Compound & Symmetry & Case & Functional & Remark & Result & experiment \\
\hline
Mg4SnSi3N8 & C2 & - & GGA-PBE & - & lattice constant a 6.646 Å; cell length b 8.402 Å; cell length c 6.655 Å & - \\
Ga4PAs3 & Cm, no. 8 & silicon-for-gallium substitution (site 2 of 4), 6.25% Si substitution & GGA-PBE & - & lattice constant a 13.40 Å; cell length b 4.020 Å; cell length c 6.972 Å; avg. dopant–NN distance (4 neighbors) 2.416 Å; relative change in mean atomic volume 0.621 % & - \\
In5AlN6 & P3m1, no. 156 & - & GGA-PBEsol & - & lattice constant a 3.463 Å; cell length c 16.90 Å & - \\
In5AlP3As3 & P3m1, no. 156 & - & GGA-PBEsol & - & lattice constant a 4.178 Å; cell length c 20.48 Å & - \\
STO (SrTiO3) & Pm, no. 6 & iron-for-titanium substitution, 1/6 substitution & GGA-PBE & - & lattice constant a 3.920 Å; cell length b 3.928 Å; cell length c 3.917 Å; avg. dopant–NN distance (6 neighbors) 1.928 Å; relative change in mean atomic volume -2.067 % & - \\
Cd4SSeTe2 & R3m & Ga substituting for Cd (next to 3 Se and 1 Te), 1 in 16 & r²SCAN & - & lattice constant a 4.442 Å; cell length c 43.47 Å; avg. dopant–NN distance (4 neighbors) 2.614 Å; relative change in mean atomic volume -0.287 % & - \\
rock-salt RbF & Fm-3m & - & GGA-PBE & - & lattice constant a 5.741 Å; density 3.667 g/cm³; mean nearest-neighbor separation 2.871 Å; smallest interatomic separation 2.871 Å & a = 5.64 Å (cF8), density = 3.8665 g/cm³ (NaCl structure) \\
Zn7S4Se2Te & R3m, no. 160 & - & r²SCAN & - & lattice constant a 3.942 Å; cell length c 67.64 Å & - \\
2-MnP4 & P-1 & Sn substituting for P (site 1 of 4), 1 in 24 & GGA-PBE & - & lattice constant a 5.184 Å; cell length b 5.878 Å; cell length c 5.908 Å; avg. dopant–NN distance (4 neighbors) 2.453 Å; relative change in mean atomic volume 3.209 % & - \\
GeSi7 & R3 & - & GGA-PBEsol & - & lattice constant a 9.394 Å; cell length c 5.743 Å & - \\
Nb3CN2 & P-6m2 & - & r²SCAN & - & lattice constant a 2.987 Å; cell length c 8.594 Å & - \\
zinc silicon nitride (ZnSiN2) & R3m, no. 160 & aluminum-for-silicon substitution, 1/7 substitution & GGA-PBEsol & - & lattice constant a 3.056 Å; cell length c 15.52 Å; average distance from the dopant site to its nearest neighbor 1.795 Å; relative change in mean atomic volume 0.386 % & - \\
BiSbSe3 & - & arsenic-for-selenium substitution (next to 3 Sb) in a sheet, 1/21 substitution & GGA-PBEsol & - & lattice constant a 4.042 Å; thickness d from the bottommost to the topmost atom 7.062 Å; avg. dopant–NN distance (3 neighbors) 2.732 Å; relative variation of the area per atom -0.660 % & - \\
Si5GeN8 & Cc & Ce substituting for Si (site 2 of 5), 1 in 10 & r²SCAN & - & lattice constant a 7.939 Å; cell length b 13.91 Å; cell length c 5.723 Å; avg. dopant–NN distance (4 neighbors) 2.174 Å; relative change in mean atomic volume 5.107 % & - \\
Sc4InAlN6 & C2/m & - & r²SCAN & - & lattice constant a 16.24 Å; cell length b 3.167 Å; cell length c 5.492 Å; density 5.060 g/cm³; mean nearest-neighbor separation 2.184 Å; mean nearest-neighbour (NN) distance of indium for a coordination number of 6 2.270 Å & - \\
2H-molybdenum diselenide & - & antimony-for-molybdenum substitution, 1/8 substitution & r2SCAN+D3(BJ) & - & lattice constant a 3.391 Å; cell length c 12.83 Å; avg. dopant–NN distance (6 neighbors) 2.667 Å; relative change in mean atomic volume 4.105 % & - \\
chalcopyrite silver aluminium sulfide & I-42d, no. 122 & cadmium-for-aluminum substitution, 1/8 substitution & r²SCAN & - & lattice constant a 5.727 Å; cell length c 10.51 Å; avg. dopant–NN distance (4 neighbors) 2.509 Å; relative change in mean atomic volume 1.794 % & - \\
rock-salt yttrium antimonide & Fm-3m, no. 225 & titanium-for-yttrium substitution, 1/16 substitution & GGA-PBEsol & - & lattice constant a 6.083 Å; avg. dopant–NN distance (6 neighbors) 2.905 Å; relative change in mean atomic volume -1.788 % & - \\
titanium arsenide (TiAs) & P63/mmc, no. 194 & - & GGA-PBE & - & lattice constant a 3.651 Å; cell length c 12.10 Å & a = 3.64, c = 12.06 Å (powder) \\
Hg3Zn4Se2Te5 & Cm, no. 8 & - & GGA-PBEsol & - & lattice constant a 7.516 Å; cell length b 4.339 Å; cell length c 25.08 Å & - \\
orthorhombic MgGeN2 & Pna21 & - & GGA-PBEsol & - & lattice constant a 5.499 Å; cell length b 6.620 Å; cell length c 5.174 Å; density 4.407 g/cm³; mean nearest-neighbor separation 1.913 Å; mean nearest-neighbour (NN) distance of germanium for a coordination number of 4 1.867 Å & a = 5.494, b = 6.611, c = 5.166 Å (wurtzite-derived orthorhombic, powder, on the paper's own axes), density = 4.41 g/cm³ (X-ray density, X-ray powder diffraction) \\
Ru4Ge3Si & R3, no. 146 & bismuth-for-silicon substitution, 1/4 substitution & r²SCAN & - & lattice constant a 6.895 Å; cell length c 8.429 Å; avg. dopant–NN distance (4 neighbors) 2.633 Å; relative change in mean atomic volume 3.228 % & - \\
face-centered cubic elemental silver & - & - & GGA-PBEsol & - & lattice constant a 4.051 Å; density 10.78 g/cm³; mean nearest-neighbor separation 2.865 Å; mean nearest-neighbour (NN) distance of silver for a coordination number of 12 2.865 Å & a = 4.09 Å (fcc), density = 10.5 g/cm³ (pure) \\
Pb4Sb & P-1, no. 2 & - & GGA-PBE & - & lattice constant a 3.666 Å; cell length b 6.292 Å; cell length c 7.333 Å & - \\
stannite CCdTS & I-42m, no. 121 & magnesium-for-copper substitution, 12.5% Mg substitution & r²SCAN & - & lattice constant a 5.627 Å; cell length c 10.99 Å; avg. dopant–NN distance (4 neighbors) 2.447 Å; relative change in mean atomic volume 2.596 % & - \\
InGaPSb & Pmm2, no. 25 & silicon-for-antimony substitution, 1/8 substitution & GGA-PBE & - & lattice constant a 4.160 Å; cell length b 4.299 Å; cell length c 6.167 Å; avg. dopant–NN distance (4 neighbors) 2.516 Å; relative change in mean atomic volume -1.884 % & - \\
zirconium titanate (ZrTiO4) & C2/m, no. 12 & - & GGA-PBEsol & - & lattice constant a 10.90 Å; cell length b 3.919 Å; cell length c 7.712 Å; density 4.372 g/cm³; mean nearest-neighbor separation 1.949 Å; β (conventional cell) 110.6 degrees & ZrTiO4 (orthorhombic, Pbcn): density = 5.15 g/cm³ (theoretical density from unit cell) \\
Mn5O8 & C2/m, no. 12 & - & GGA-PBE & doubtful: this method may have relaxed the cell to another structure than the given one & lattice constant a 9.832 Å; cell length b 5.732 Å; cell length c 4.920 Å & a = 10.34, b = 5.72, c = 4.85 Å (powder X-ray diffraction, on the paper's own axes) \\
GeSb2STe3 & R3m, no. 160 & arsenic-for-antimony substitution (next to 6 Te), 1/8 substitution & rev-vdW-DF2 & - & lattice constant a 4.171 Å; cell length c 39.73 Å; avg. dopant–NN distance (6 neighbors) 3.038 Å; relative change in mean atomic volume -1.206 % & - \\
Ti2Sn2S7Se & P3m1, no. 156 & - & PBE+D3(BJ) & - & lattice constant a 3.538 Å; cell length c 23.19 Å & - \\
InGaSbAs & P3m1, no. 156 & - & GGA-PBE & - & lattice constant a 4.372 Å; cell length c 7.205 Å & - \\
AgCu2Al & Cmmm, no. 65 & palladium-for-copper substitution, 1/16 substitution & GGA-PBE & - & lattice constant a 5.572 Å; cell length b 7.116 Å; cell length c 2.886 Å; avg. dopant–NN distance (12 neighbors) 2.757 Å; relative change in mean atomic volume 0.744 % & - \\